DFT results

Crystal  Space group  Case  Method  Cell volume per atom [Å3/atom]  observed
WMoGeSi3  Cm  +4.5% uniaxial strain along [100]  PET-OMat-S (machine-learned potential)  14  -
tetragonal PtTe  P4<sub>2</sub>/mmc  -  WC  26  PtTe (P63/mmc): volume 19.93 Å³/atom (diffraction)